DFT results

ordered Ge<sub>0.5</sub>Si<sub>0.5</sub>O<sub>2</sub> (space group #4) by GGA-PBE → formation energy -2.1 eV per atom
AlBN<sub>2</sub> (space group #38) by revPBE+D3(BJ) → computed smallest direct gap 2.330 eV
YAl3N4 (space group P-43m) by WC → electron effective mass 0.26 electron masses
cubic rubidium tribromoplumbate by GW (G₀W₀@PBE) → computed band gap 2.6 eV
TiCoAl<sub>2</sub> (space group #123) by PET-OMat-S (machine-learned potential) → volume 14 Å³ per atom
AlSb (space group F-43m), +3% biaxial strain in the (001) plane, other dimensions held by LDA → mean distance to the nearest neighbour 2.707 Å, shortest distance from Al to its first shell of neighbours 2.707 Å, longest distance from Al to its first shell of neighbours 2.707 Å
BaAg<sub>2</sub>TiSe<sub>4</sub> (space group #23) by PET-MAD-S 1.6 (machine-learned potential) → volume 27 Å³ per atom
LiMgZnMn<sub>3</sub>O<sub>8</sub> (space group #160), under biaxial strain of -2.25% in the (0001) plane by optB88-vdW → density of states within about 0.4 eV of the Fermi level 0.202 states/eV per atom, spin polarisation near the Fermi level -97.13 %, largest spin moment on one atom 2.393 μB
SnMgO<sub>2</sub> (space group #99) by HSE06@PBE → computed band gap 2.3 eV
ordered FeS<sub>0.5</sub>Se<sub>0.5</sub> (space group #187), under 2 GPa pressure by LDA → volume 12 Å³ per atom
Lu4Ti3O12 (space group R-3) by GGA-PBE → computed band gap 2.7 eV
1T-stannic selenide by LDA (remark: without LO-TO splitting) → highest zone-center phonon 243 cm⁻¹
SiC (carborundum) (space group #166) by GFN1-xTB (tight binding) → elastic constant C44 102.5 GPa, Poisson's ratio (Hill average) 0.238, longitudinal speed of sound in a polycrystal 11.28 km/s, transverse speed of sound in a polycrystal 6.612 km/s, elastic Debye temperature 962.7 K; vs experimental value: SiC (3C, F-43m): Debye temperature 1200 K; SiC (phase not stated): Poisson's ratio 0.19 (298 K), longitudinal speed of sound 11.7 km/s (ceramic, armour-grade tile, density 3.155 g/cm3, ultrasonic), transverse speed of sound 7.43 km/s (ultrasonic)
ordered Mg<sub>0.5</sub>Zn<sub>0.5</sub>O (space group #166), under biaxial strain of +2% in the (0001) plane by rigid-ion Morse (force field) → energy relative to the unstrained cell 8.134 meV/atom, mean in-plane stress, positive in tension 6.785 GPa
WC-type molybdenum monophosphide, under biaxial strain of +2% in the (0001) plane by GGA-PBE → lattice constant a 3.308 Å, lattice constant c 3.158 Å, density 7.043 g/cm³, mean distance to the nearest neighbour 2.478 Å, shortest distance from Mo to its first shell of neighbours 2.478 Å, longest distance from Mo to its first shell of neighbours 2.478 Å; vs experimental value: unstrained MoP (P-6m2): a = 3.22, c = 3.19 Å; unstrained MoP (hexagonal, P-6m2): density 7.34 g/cm³ (298 K)
WMo<sub>3</sub>SeTe<sub>7</sub> (space group #156), under biaxial strain of +0.75% in the (0001) plane by rev-vdW-DF2 → hole mass (harmonic mean over directions) 1.203 m_e
ordered Ga<sub>0.375</sub>Al<sub>0.625</sub>As (space group #156), P3m1 ordering, 25% unlike pairs by r²SCAN → formation energy -0.6 eV per atom
Cs3BrI2 (space group I4/mmm), -1.5% biaxial strain in the (001) plane by SevenNet-l3i5 (machine-learned potential) → energy relative to the unstrained cell 1.720 meV/atom, mean in-plane stress, positive in tension -0.336 GPa
MnIr2NiAl4 (space group Cmmm) by SevenNet-l3i5 (machine-learned potential) (remark: without LO-TO splitting) → highest zone-center phonon 408 cm⁻¹
ordered Ta<sub>0.5</sub>Nb<sub>0.5</sub>C (space group #166), under 3 GPa pressure by GGA-PBEsol → lattice constant a 3.134 Å, lattice constant c 15.35 Å, density 11.36 g/cm³, mean distance to the nearest neighbour 2.211 Å, shortest distance from Ta to its first shell of neighbours 2.205 Å, longest distance from Ta to its first shell of neighbours 2.205 Å
NbWTe4, sheet, +3% biaxial strain in its plane by BLYP → density of states within about 0.2 eV of the Fermi level 0.685 states/eV per atom
GaTe, sheet, -1% biaxial strain in its plane by GGA-PBEsol → ionization energy 5.4 eV
Sc2TaNbO8 (space group P2), +2.25% shear strain between [010] and [100] by LDA → computed band gap 3.6 eV
Zr<sub>5</sub>C<sub>2</sub>N<sub>3</sub> (space group #166) by GGA-PBEsol → volume 12 Å³ per atom